orthorhombic Ca₄NAsTe (Cmcm) was studied in DFT (r2SCAN) (remark: without LO-TO splitting), where its highest zone-center phonon equals 490 cm⁻¹.

Within DFT (PBEsol), TiPtSi (F-43m) is found to have a volume of 17 Å³ per atom.

LiFeSeS (I212121) was studied in DFT (PBEsol) (remark: not the ground state; doubtful), where its volume equals 19 Å³ per atom.

Within hybrid DFT (HSE06), rhombohedral Ti₃C₂ (R-3c) is found to have a calculated band gap of 0.0 eV.

Within vdW-DF-cx, rhombohedral KRb₂BiF₆ (R3) is found to have a volume of 21 Å³ per atom. As measured, KRb2BiF6 (Fm-3m) has a volume of 20.56 Å³/atom (diffraction).

hexagonal ordered Cd₀.₅Zn₀.₅S (P6₃mc) was studied in DFT (r2SCAN), where its mean lattice thermal conductivity at 300 K equals 9.315 W/(m K), its lattice thermal conductivity across the c axis at 300 K equals 9.766 W/(m K), its lattice thermal conductivity along the c axis at 300 K equals 8.412 W/(m K) and its mean lattice thermal conductivity at 300 K with a single isotope of each element equals 9.784 W/(m K).

Within DFT (PBEsol), tetragonal NbV₃Pt₆Zn₂ (I4mm) is found to have a bulk modulus of 237 GPa.

Sc2C (R-3m) was studied in DFT-LDA, where its formation energy equals -0.5 eV per atom.

Within DFT (r2SCAN), cubic FeSi (Pm-3m) is found to have a lattice constant a of 2.729 Å, a density of 6.859 g/cm³, a mean distance to the nearest neighbour of 2.363 Å and a mean distance from Fe to its 8 nearest neighbours of 2.363 Å. In experiments on FeSi (P213), the density is 6.1 g/cm³ (300 K). In experiments on FeSi (Pm-3m), a = 2.77 Å (film, X-ray diffraction).

Within DFT (r2SCAN), Hf3Nb5Ru4 (I4/mmm) is found to have a formation energy of -0.3 eV per atom.

Within DFT (PBEsol), monoclinic SnPbGe₃Si₃ (Pm) ((001) plane strained biaxially by -1.6%) (remark: without LO-TO splitting) is found to have a highest zone-center phonon of 364 cm⁻¹.

rhombohedral YZn₂SbO₆ (R3) was studied in r2SCAN+D3(BJ), where its static dielectric constant equals 19.

Within DFT (r2SCAN), monoclinic ZnN₆ (C2) ((001) plane strained biaxially by -2.4%) (remark: doubtful: two programs disagree under PBEsol) is found to have a lattice constant c of 7.342 Å.

Within r2SCAN+rVV10, rhombohedral Cu₂CrBr₆ (R-3) is found to have a volume of 24 Å³ per atom.

Within r2SCAN+rVV10, orthorhombic RuAuO₃ (Pmmm) is found to have a density of states within about 0.2 eV of the Fermi level of 0.333 states/eV per atom.

hexagonal ZrS₂ (P6₃mc) ((0001) plane strained biaxially by -4.5%) was studied in HSE06+D3, where its volume equals 22 Å³ per atom.